{"compound": "VSnS4", "space_group": "P2/m", "system": "+3% biaxial strain in the (100) plane", "method": "PBE+D3(BJ)", "calculated band gap [eV]": 0.0}
{"compound": "NbTaV2Si4", "space_group": "Pmm2, #25", "method": "r²SCAN", "density of states within about 0.2 eV of the Fermi level [states/eV per atom]": 0.371}
{"compound": "Cu2InAlSe4", "space_group": "I-4, #82", "method": "SevenNet-l3i5 (machine-learned potential)", "energy of formation [eV/atom]": -0.5}
{"compound": "Zn3S2Se", "space_group": "P3m1, #156", "system": "+2.4% (0001) biaxial strain", "method": "PBEsol", "volume [Å³/atom]": 21}
{"compound": "CaAl2HfO6", "space_group": "R32, #155", "system": "at 2.5 gigapascals", "method": "HSE06@PBE", "calculated smallest direct gap [eV]": 5.870}
{"compound": "Pb2HfSnO6", "space_group": "Pmm2, #25", "method": "optB88-vdW", "remark": "doubtful", "hole mass (harmonic mean over directions) [m_e]": 0.715}
{"compound": "Suzuki phase Li6MgF8", "method": "PBE", "energy of formation [eV/atom]": -3.1}
{"compound": "AgCrSe2", "space_group": "R-3m, #166", "method": "r²SCAN", "net moment [μB/atom]": 0.8, "measured": "AgCrSe2 (hexagonal delafossite-type, polar R3m): saturation moment per atom 0.7 μB (single crystal, in a saturating field, pulsed-field magnetization)"}